Computed values

We ran DFT-PBE on CrFe$_3$Si$_4$ (No. 146) (remark: doubtful: it includes the strain energy of another functional's geometry) and found that its E$_{form}$ is -0.43 eV atom⁻¹.

We ran DFT (LDA) on Pb$_5$SeTe$_4$ (No. 166) (-3% [11$\bar{2}$0] uniaxial strain) (remark: doubtful: the gap is so narrow that the bands may be crossed or inverted) and found that its theoretical VBM–CBM gap is 0.12 eV.

We ran DFT-PBE on WCrSiN (No. 25) (cell parameters taken from WMoSiN) and found that its nearest-neighbor distance averaged over all atoms is 2.227 Å and its average Cr-site bond length (2 nearest neighbors) is 2.084 Å.

We ran PBE+rVV10L on Li2NbOsO6 (R3) (+2.4% biaxial strain in the (0001) plane) and found that its theoretical VBM–CBM gap is 0.00 eV.

We ran SevenNet-l3i5+D3(BJ) (machine-learned potential) on Hf3ZrO8 (P1) and found that its volume is 11.6 Å3/atom.

When rock-salt CdSe is calculated with SCAN (remark: doubtful), the DOS near E$_F$ (about ±0.2 eV) is 0.085 states/eV per atom.

When Y$_2$GeSiO$_7$ (No. 8) is calculated with MACE-MPA-0 (machine-learned potential) (remark: without LO-TO splitting), the highest phonon wavenumber at q = 0 (without LO–TO splitting) is 957 cm⁻¹.

When Hf$_3$Ge$_3$N$_8$ (No. 44) is calculated with DFT-PBEsol (remark: doubtful), the static ε$_r$ is 30.1.

When GaYN2 (Pmc21) is calculated with DFT-PBE, the volume is 14.7 Å3/atom.

As measured, TaRu (P4/mmm) has a = 3.02, c = 3.37 Å (diffraction) and a density of 14.83 g/cm³ (L1_0). We ran DFT-r2SCAN on tetragonal TaRu (initialized in the P4/mmm phase) and found that its a-axis lattice constant is 3.049 Å, its c-axis length is 3.397 Å, its D$_{calc}$ is 14.83 g/cm^3, its nearest-neighbor distance averaged over all atoms is 2.744 Å and its minimum Ru–neighbor distance d$_{min}$ is 2.744 Å.

We ran DFT-PBEsol on InAlB$_2$N$_4$ (No. 160) (remark: doubtful) and found that its m$_h$* (harmonic average over directions) is 0.820 m0.

In the lab, Fe0.75Co0.25 (alloy, Im-3m) shows a saturation moment per atom of 2.45 μB (magnetization). When Fe3Co (P4/mmm) is calculated with DFT (LDA), the net spin moment is 2.21 Bohr magnetons per atom.

We ran HSE06@PBE on MgBeSe$_2$ (No. 186) and found that its theoretical minimum direct band gap is 3.558 eV.

When InGa2AlP4 (Amm2) is calculated with DFT-PBEsol, the static ε$_r$ is 12.6.

When PbGe$_2$C (No. 160) is calculated with rev-vdW-DF2, the E$_{form}$ is 0.68 eV atom⁻¹.

We ran DFT-PBE on Ca2Co3Sb4 (I4/mmm) and found that its highest spin moment of any atom is 0.960 μ_B.